With PBE0, we obtain for ordered Ba₀.₅Sr₀.₅TiO₃ (space group Imm2, No. 44) (biaxially strained by +1.5% in the (001) plane) a calculated E_g of 4.19 eV. Measurements on Ba0.5Sr0.5TiO3 (alloy, Pm-3m) find an optical gap of 3.05 eV (film, spin-coated at 5500 rpm on Si, annealed at 850 C, Tauc plot from reflectance).
With DFT (LDA), we obtain for WNb₆ (space group Fmmm, No. 69) (uniaxial strain ∥ [100]: +2.4%) a calculated E_g of 0.00 eV.
With DFT-HSE06, we obtain for Ti₂CO₂ (space group I-4m2, No. 119) (12 GPa) a calculated E_g of 1.51 eV.
With LAK, we obtain for delafossite silver indium oxide (biaxially strained by -0.5% in the (0001) plane) a calculated E_g of 1.00 eV. As measured, unstrained AgInO2 (3-layer polytype, R-3m) has a band gap of 2.05 eV (powder, diffuse reflectance).
Calculations on NaCl-type gadolinium mononitride (12 GPa) with DFT-HSE06 yield a calculated E_g of 0.00 eV. Experimentally, GdN (Fm-3m) has a band gap of 0.95 eV (film, 95 nm, optical absorption).
Calculations on spinel zinc chromite (NSP calculation) with DFT-PBEsol yield a calculated E_g of 0.00 eV.
Calculations on SrHfO3 (space group P4/mbm) (+1.5% uniaxial strain along [110]) with HSE06@PBE yield a calculated E_g of 5.47 eV. Experimentally, unstrained SrHfO3 (cubic perovskite, Pm-3m) has a band gap of 6.1 eV.
Calculations on ordered W₀.₅Mo₀.₅Se₂ (space group Pmma, No. 51) (biaxially strained by +1% in the (100) plane) with HSE06@PBE yield a calculated E_g of 1.18 eV. Experiment gives W0.5Mo0.5Se2 (monolayer, P63/mmc) an optical gap of 1.57 eV (monolayer, 300 K, photoluminescence).
Calculations on ordered AlP₀.₈As₀.₂ (space group I-4, No. 82) (uniaxial strain ∥ [001]: -2.4%) with DFT-PBEsol yield a calculated E_g of 1.20 eV.
Calculations on ordered GaSe₀.₇₅S₀.₂₅ (space group P3m1, No. 156) with r²SCAN+D3(BJ) yield a calculated E_g of 1.36 eV.
With HSE06@PBE, we obtain for ordered Ba₀.₅Sr₀.₅HfO₃ (space group P4/mmm, No. 123) a calculated E_g of 5.47 eV.
With RPBE, we obtain for ZrC12 (space group Fm-3m) a calculated E_g of 0.00 eV.
With DFT-HSE06, we obtain for ordered Ge₁.₅Si₁.₅N₄ (space group Imm2, No. 44) a calculated E_g of 3.33 eV.
Calculations on LiAgCl2 (space group R-3m) (-1.6% uniaxial strain along [1-100]) with DFT-PBE yield a calculated E_g of 2.59 eV.
With HSE06@PBE, we obtain for ordered Mg₀.₂₅Cd₀.₂₅Zn₀.₅S (space group P3m1, No. 156) (ordered, space group P3m1, 40% unlike pairs) a calculated E_g of 2.70 eV.
With DFT-PBEsol, we obtain for ordered Sn₀.₅Ge₀.₅ (space group P6₃mc, No. 186) (1.5 GPa) a calculated E_g of 0.00 eV.
Calculations on Ni3Zn3Ge2 (space group Pmm2) with vdW-DF-C09 yield a calculated E_g of 0.00 eV.
Calculations on Li₄CaB₂O₆ (space group Pnnm, No. 58) (biaxially strained by +1.5% in the (100) plane) with HSE06@PBE yield a calculated E_g of 6.36 eV.
With LAK, we obtain for ordered AlP₀.₆As₀.₄ (space group I-4m2, No. 119) a calculated E_g of 2.20 eV.
Calculations on BiSbO₂Se₂ (space group Cmmm, No. 65) with BLYP yield a calculated E_g of 0.00 eV.
With HSE06@PBE, we obtain for ZrWO₅ (space group Pmn2₁, No. 31) a calculated E_g of 2.70 eV.
With LAK, we obtain for an ultrathin sheet of Sb₂Ge₃O₉ (uniaxial strain of +1% in the sheet plane, transverse to the shortest primitive vector) a calculated E_g of 4.82 eV.
With DFT-r2SCAN, we obtain for TiMoC (space group P31m) a calculated E_g of 0.00 eV.
With RPBE, we obtain for Li₂AuCuCd₄ (space group R3m, No. 160) a calculated E_g of 0.00 eV.